First-principles data

Q: What does r²SCAN give for Zr incorporated on the Sc sublattice (Zr_Sc) in tetragonal Sc₂Rh₅B₂Ge (P4/mbm, #127) (sublattice concentration 1/8)?
A: The substitution energy E_sub is 0.44 eV.

Q: What does HSE06 give for Cs incorporated on the Ba sublattice (Cs_Ba) in cubic BaSr₃Pd (Pm3̄m, #221) (sublattice concentration 1/8)?
A: The electronic density of states near the Fermi level (within about 0.4 eV) is 0.735 states/eV per atom.

Task: estimate the PBEsol result for SrZrN2 (Imma).
Answer: electronic density of states near the Fermi level (within about 0.4 eV) 0.222 states/eV per atom

Task: estimate the MACE-MPA-0+D3(BJ) (machine-learned potential) result for monoclinic ordered In₀.₂₅Al₀.₇₅P₀.₇₅Sb₀.₂₅ (Pm, #6).
Answer: transverse acoustic velocity v_T in polycrystalline form 3.009 km s⁻¹ and Debye temperature (elastic) 351.2 K

Q: What does r²SCAN give for a neutral vacancy on the Ba sublattice (V_Ba) (next to 4 Ga and 8 Pt) in orthorhombic Ba₂Pt₃Ga (Pmm2, #25) (24 atoms per supercell)?
A: The mean outward NN displacement Δr around the defect is -0.011 Å and the largest host-atom relaxation distance is 0.146 Å.

Q: What does HSE06 give for orthorhombic ordered ScSe₀.₂₅S₀.₇₅ (Cmmm, #65)?
A: The electronic density of states near the Fermi level (within about 0.4 eV) is 0.387 states/eV per atom.

Task: estimate the r²SCAN+D3(BJ)-ATM result for the (010) surface of Sc2Se3 (P21/m) (9.5 Å film).
Answer: E_vac − E_CBM 4.30 eV

Q: What does mTASK give for a neutral vacancy on the Mo sublattice (V_Mo) (site 1 of 2) in hexagonal Mo₄AlGeC₂ (P6̄m2, #187) (32 atoms per supercell)?
A: The electronic density of states near the Fermi level (within about 0.4 eV) is 0.477 states/eV per atom.

Q: What does PBEsol give for tetragonal HfAgGe₂ (P4/nmm, #129)?
A: The lowest zone-centre optic mode frequency (negative when imaginary) is 75.01 1/cm.

Q: What does PBEsol give for Ga incorporated on the Sn sublattice (Ga_Sn) in monoclinic Ag₄Sn₂Se₅ (C2/m, #12) (sublattice concentration 1/6)?
A: The electronic density of states near the Fermi level (within about 0.4 eV) is 0.435 states/eV per atom.

Task: estimate the DD-r²SCANH result for Ag incorporated on the Au sublattice (Ag_Au) in trigonal FrAu₃Se₂ (P3̄m1, #164) (sublattice concentration 1/18).
Answer: calculated largest spacing between adjacent energy levels near the Fermi level 3.330 eV and calculated E_LUMO − E_HOMO 3.330 eV

Q: What does MS0 give for a neutral vacancy on the Si sublattice (V_Si) in tetragonal ordered Ge₀.₅Si₂Sn₀.₅C₂ (I4̄, #82) (40-site supercell, all Δμ = 0 relative to the elemental phases) (remark: doubtful: it includes the strain energy of another functional's geometry)?
A: The formation energy is 3.93 eV.

Q: What does PET-MAD-S 1.6+D3(BJ) (machine-learned potential) give for monoclinic CsMgTlTe₂ (C2/m, #12) (remark: without LO-TO splitting)?
A: The highest-frequency Γ mode without LO–TO splitting is 265 1/cm.

Task: estimate the HSE06 result for Mg2GeSiAs4 (I-4).
Answer: cell volume per atom 24.0 A^3/atom

Q: What does HSE06 give for P incorporated on the Sb sublattice (P_Sb) in cubic V₆GeSb (Pm3̄, #200) (sublattice concentration 1/4) (remark: doubtful: the cell isn't fully relaxed)?
A: The substitution energy E_sub is -1.87 eV.

Q: What does PBEsol give for monoclinic Ca₅MgTe₆ (C2/m, #12) (remark: doubtful)?
A: The m_e* is 0.35 mₑ.

Q: What does HISS give for the (100) surface of TiCu2 (Cmcm) (11.8 Å film)?
A: The workfunction is 4.96 eV.

Task: estimate the PBEsol result for a (101) film of Hf₃Ru₂Pd (thickness ≈ 12 Å, indexed as {310} in the underlying cubic cell, Fe substituted for the outermost Ru).
Answer: workfunction 3.83 eV

Task: estimate the HSE06 result for the (100) surface of TaB2 (I41/amd) (7.9 Å film).
Answer: electronic density of states near the Fermi level (within about 0.2 eV) 0.207 states/eV per atom

Task: estimate the r²SCAN result for a neutral S-on-Pt antisite (next to 5 Se and 1 Te) in Pt4SSe4Te3 (Cm) (24-atom cell).
Answer: electronic density of states near the Fermi level (within about 0.4 eV) 0.257 states/eV per atom

Q: What does PBEsol give for neutral Cu on the vanadium site (Cu_V) in orthorhombic VCu₅Al₂ (Pmmm, #47) (32-site supercell, all Δμ = 0 relative to the elemental phases)?
A: The formation energy is -0.16 eV.

Task: estimate the r²SCAN result for tetragonal B₃N₂As(100) surface (I4̄m2, #119) (4.2 Å slab).
Answer: workfunction 4.77 eV

Task: estimate the BLYP result for tetragonal LaCuCoP₂ (I4̄m2, #119).
Answer: electronic density of states near the Fermi level (within about 0.2 eV) 0.618 states/eV per atom

Q: What does HSE06 give for Sc incorporated on the Cd sublattice (Sc_Cd) in stannite Cu₂CdGeSe₄ (I4̄2m, #121) (sublattice concentration 1/5) (remark: doubtful: the moment doesn't fit the electron count, so bands are partly filled on this k-mesh)?
A: The calculated largest spacing between adjacent energy levels near the Fermi level is 0.710 eV, the calculated E_LUMO − E_HOMO is 0.000 eV, the net spin magnetic moment per cell is 0.750 μB and the maximum spin magnetic moment on a single atom is 0.295 μB.
Experimentally, undoped Cu2CdGeSe4 (tetragonal stannite, I-42m) has a band gap of 1.2 eV (single crystal, 300 K, optical absorption).

Task: estimate the HSE06 result for triclinic Ca₄Mg₆Zn₃In (P1, #1).
Answer: cell volume per atom 25.7 A^3/atom

Q: What does BEEF-vdW give for tetragonal Sc₂ZrIn (I4/mmm, #139)?
A: The calculated E_g is 0.00 eV.

Task: estimate the HSE06 result for tetragonal BaSr₄Ca(110) surface (P4/mmm, #123) (10.0 Å slab) (remark: doubtful: it includes the strain energy of another functional's geometry).
Answer: surface energy σ 0.36 J m-2

Q: What does HSE06 give for monoclinic ordered Sr₀.₇₅Ca₀.₂₅ZrO₃ (Pm, #6) (remark: doubtful: it includes the strain energy of another functional's geometry)?
A: The ΔE_mix vs. Pnma SrZrO₃ and Pnma CaZrO₃ is 6.562 meV/atom.

Q: What does HSE06 give for tetragonal Ti₄Ru₅Sn(110) surface (P4/mmm, #123) (4.3 Å slab)?
A: The electronic density of states near the Fermi level (within about 0.2 eV) is 0.591 states/eV per atom.

Q: What does HSEsol give for Sr incorporated on the Ba sublattice (Sr_Ba) in orthorhombic BaMg₅Al₂ (Immm, #71) (25% Sr doping)?
A: The electronic density of states near the Fermi level (within about 0.4 eV) is 0.346 states/eV per atom.

Task: estimate the LDA result for neutral Ni on the Ga site (Ni_Ga) (12-fold site) in tetragonal UNiGa₅ (P4/mmm, #123) (28 atoms per supercell) (remark: not the ground state).
Answer: electronic density of states near the Fermi level (within about 0.4 eV) 1.079 states/eV per atom, spin polarization P close to the Fermi level 27.00 % and maximum spin magnetic moment on a single atom 0.695 μB

Q: What does PBEsol give for spinel GeCu₂O₄ (I4₁/amd, #141) (remark: doubtful: it relaxed to a cell whose proportions differ from the given one's by over 8%)?
A: The maximum spin magnetic moment on a single atom is 0.549 μB.
As measured, it has an ordered moment of 0.89 μB (for Cu, roughly, at 2 K, by neutron diffraction, on a powder).